compound  space group  system  method  bulk modulus [GPa]  lab value
monoclinic ordered FeSe1.5S0.5  No. 6  -  DFT-PBEsol  145  -
delafossite copper aluminum oxide  No. 166  -  DFT-PBEsol  182  bulk modulus = 200 GPa (high-pressure X-ray diffraction)
TaHfWC3  I4mm  -  DFT-PBEsol  328  -
alpha-GeTe  R3m  +2% biaxial strain in the (0001) plane  DFT-PBEsol  40  unstrained GeTe (rhombohedral, R3m): bulk modulus = 38.7 GPa (ceramic, 300 K, derived from ultrasonic sound velocities)
SrCaGa8  Cmmm  -  DFT-PBE  50  -
tetragonal B2AlAs3  No. 119  -  PET-OMAD-S (machine-learned potential)  105  -
HfTiC  R3m  -  DFT-PBEsol  143  -
monoclinic Na2LiRh3O6  No. 12  -  PET-OMAD-S (machine-learned potential)  123  -
cubic CaCl2 (calcium chloride)  No. 225  -  PET-OMAD-S+D3(BJ) (machine-learned potential)  45  -
iron pyrite (FeS2)  -  -  PET-OMAD-S (machine-learned potential)  168  bulk modulus = 142.7 GPa (pyrite, 298 K, adiabatic, from single-crystal constants)
cubic barium chloride  No. 225  -  DFT-PBEsol  34  BaCl2 (Pnma): bulk modulus = 47.2 GPa
cubic ordered Mg0.75Zn0.25Se  No. 215  -  PET-OMAD-S (machine-learned potential)  49  -
rutile-type silica  -  -  DFT-PBEsol  294  bulk modulus = 302 GPa (stishovite)
trigonal In2AlP2As  No. 156  -  GFN1-xTB (tight binding)  64  -
AlN (aluminum nitride)  -  -  DFT-PBEsol  202  bulk modulus = 210 GPa (wurtzite, 300 K, adiabatic, derived from single-crystal stiffnesses)
LuRu2Sn  Fm-3m  -  DFT-PBEsol  176  -
cubic Be3CdTe4  No. 215  -  DFT-PBEsol  55  -
LiF  Fm-3m  -  PET-OMAD-S (machine-learned potential)  86  bulk modulus = 65 GPa (isothermal, static compression)
rhombohedral Cu2InGaO4  No. 166  -  DFT-PBEsol  145  -
tetragonal TiSi3C4  No. 115  -  GFN1-xTB (tight binding)  185  -
Pb3CdS4  R-3m  -  PET-OMAD-S (machine-learned potential)  60  -
trigonal TaRe2  No. 164  -  DFT-PBEsol  324  -
rhombohedral CsLaS2  No. 166  -  DFT-PBEsol  41  -
B2 TiOs  Pm-3m  -  PET-OMAD-S (machine-learned potential)  234  -
TiPtSi  F-43m  -  PET-OMAD-S (machine-learned potential)  179  -
chalcopyrite CuTlSe2  -  -  PET-OMAD-S (machine-learned potential)  55  -
cubic RuPd3  No. 221  -  PET-OMAD-S (machine-learned potential)  224  -
B2 rhodium aluminide  -  at a pressure of 6 GPa  PET-OMAD-S (machine-learned potential)  218  -
cooperite (platinum(II) sulfide)  -  (001) in-plane biaxial strain of -3%  DFT-PBEsol  165  -
AlB2-type hafnium diboride  -  at a pressure of 10 GPa  DFT-PBEsol  303  HfB2 (P6/mmm) at ambient pressure: bulk modulus = 210 GPa (298 K, derived from measured Young's and shear moduli; common value for TiB2, ZrB2 and HfB2)
NiAs-type lanthanum monoiodide  -  -  MACE-MPA-0 (machine-learned potential)  49  -
tetragonal Al2GaP2As  No. 119  -  PET-OMAD-S (machine-learned potential)  76  -